DFT results

We ran r2SCAN+D3(BJ)-ATM on YVO4 (I41/amd) (remark: without LO-TO splitting) and found that its highest-frequency Γ mode without LO–TO splitting is 919 cm-1. Experiment gives YVO4 (I41/amd) a highest zone-centre phonon of 892 cm⁻¹ (Raman scattering).
We ran PET-OMat-S+D3(BJ) (machine-learned potential) on orthorhombic sulfur dioxide (Pmc21) (remark: without LO-TO splitting) and found that its highest-frequency Γ mode without LO–TO splitting is 1186 cm-1. When SO2 (Aea2) is measured, the highest zone-centre phonon is 1322 cm⁻¹ (infrared absorption).
When monoclinic CuBi2VO6 (C2/m) is calculated with PBEsol (remark: without LO-TO splitting), the highest-frequency Γ mode without LO–TO splitting is 645 cm-1.
We ran HSE06 on WPtCd (P4/nmm) (remark: without LO-TO splitting) and found that its highest-frequency Γ mode without LO–TO splitting is 225 cm-1.
When tetragonal Mg4Sb2O (I4/mmm) is calculated with LDA (remark: without LO-TO splitting), the highest-frequency Γ mode without LO–TO splitting is 363 cm-1.
When HgGaBr4 (P-1) (at 3 GPa) is calculated with HSE06+D3(BJ) (remark: without LO-TO splitting), the highest-frequency Γ mode without LO–TO splitting is 308 cm-1.
We ran PBEsol on rhombohedral InAl2BSb4 (R3m) (remark: without LO-TO splitting) and found that its highest-frequency Γ mode without LO–TO splitting is 529 cm-1.
We ran HSE06 on rhombohedral Ru2CoAl4 (R-3m) (remark: without LO-TO splitting) and found that its highest-frequency Γ mode without LO–TO splitting is 355 cm-1.
When tetragonal TaPd2Al (P4/mmm) (+2% biaxial strain in the (001) plane) is calculated with r2SCAN (remark: without LO-TO splitting), the highest-frequency Γ mode without LO–TO splitting is 290 cm-1.
We ran r2SCAN on TaNbPt2 (C2/m) (+1.6% biaxial strain in the (001) plane) (remark: without LO-TO splitting) and found that its highest-frequency Γ mode without LO–TO splitting is 209 cm-1.
When rhombohedral calcium hexafluoroplumbate (R-3) is calculated with SevenNet-l3i5 (machine-learned potential) (remark: without LO-TO splitting), the highest-frequency Γ mode without LO–TO splitting is 506 cm-1.
When InGa3P2As2 (P3m1) is calculated with PBEsol (remark: without LO-TO splitting), the highest-frequency Γ mode without LO–TO splitting is 358 cm-1.
When orthorhombic ordered PbHf0.5Ti0.5O3 (Imm2) (at 4 GPa) is calculated with PBEsol (remark: without LO-TO splitting), the highest-frequency Γ mode without LO–TO splitting is 818 cm-1.
When ScHfRhZn (P4mm) is calculated with PBEsol (remark: without LO-TO splitting), the highest-frequency Γ mode without LO–TO splitting is 237 cm-1.
We ran HSE06 on rhombohedral Ba2LaTaO6 (R-3) (+2.4% biaxial strain in the (10-10) plane, other dimensions held) (remark: without LO-TO splitting) and found that its highest-frequency Γ mode without LO–TO splitting is 754 cm-1.
We ran r2SCAN on La2Rh6BC (Fm-3m) (on the lattice of Sm2Rh6BC) (remark: without LO-TO splitting) and found that its highest-frequency Γ mode without LO–TO splitting is 593 cm-1.
When orthorhombic FeGa (Cmcm) is calculated with r2SCAN (remark: not the ground state; without LO-TO splitting), the highest-frequency Γ mode without LO–TO splitting is 280 cm-1.
When trigonal Pb2CdI6 (P-31m) (-2.25% biaxial strain in the (0001) plane) is calculated with rVV10 (remark: without LO-TO splitting), the highest-frequency Γ mode without LO–TO splitting is 120 cm-1.
We ran PBEsol on Li2BaTiO4 (I-42m) (remark: without LO-TO splitting) and found that its highest-frequency Γ mode without LO–TO splitting is 713 cm-1.
We ran MACE-MPA-0 (machine-learned potential) on cubic ZrIrAgIn (F-43m) (remark: without LO-TO splitting) and found that its highest-frequency Γ mode without LO–TO splitting is 155 cm-1.
When MgZnSi2Sb3P (P1) (+1.6% uniaxial strain along [001]) is calculated with r2SCAN (remark: without LO-TO splitting), the highest-frequency Γ mode without LO–TO splitting is 416 cm-1.
We ran SOGGA11 on orthorhombic WRu2Cu (Pmmm) (remark: without LO-TO splitting) and found that its highest-frequency Γ mode without LO–TO splitting is 217 cm-1.
We ran PBEsol on tetragonal Pb2CuO2F2 (I4/mmm) (remark: without LO-TO splitting) and found that its highest-frequency Γ mode without LO–TO splitting is 599 cm-1.
We ran PBEsol on rhombohedral InGa4AsBi4 (R3m) (remark: without LO-TO splitting) and found that its highest-frequency Γ mode without LO–TO splitting is 228 cm-1.
When As2S5 (Fdd2) is calculated with r2SCAN (remark: without LO-TO splitting), the highest-frequency Γ mode without LO–TO splitting is 507 cm-1.
We ran rVV10 on PN2F5 (P1) (at 1.5 GPa) (remark: without LO-TO splitting) and found that its highest-frequency Γ mode without LO–TO splitting is 2320 cm-1.
When monoclinic CdZn5S4Te2 (Cm) is calculated with r2SCAN (remark: without LO-TO splitting), the highest-frequency Γ mode without LO–TO splitting is 314 cm-1.
We ran r2SCAN on tetragonal ordered ZnS0.25Se0.5Te0.25 (I-42m) (-1% uniaxial strain along [001]) (remark: without LO-TO splitting) and found that its highest-frequency Γ mode without LO–TO splitting is 293 cm-1.
When tetragonal ordered Hf0.5Zr0.5In0.5Al0.5 (P4mm) is calculated with HSE06 (remark: without LO-TO splitting), the highest-frequency Γ mode without LO–TO splitting is 299 cm-1.
We ran HSE06 on A15 V3Ge (Pm-3n) (-1.5% uniaxial strain along [001], other dimensions held) (remark: without LO-TO splitting) and found that its highest-frequency Γ mode without LO–TO splitting is 305 cm-1.
We ran HSE12s on tetragonal NiCo2Al3 (P4/mmm) (remark: without LO-TO splitting) and found that its highest-frequency Γ mode without LO–TO splitting is 425 cm-1.
We ran PBEsol on GaAl4N2Sb3 (I-4m2) (remark: without LO-TO splitting) and found that its highest-frequency Γ mode without LO–TO splitting is 529 cm-1.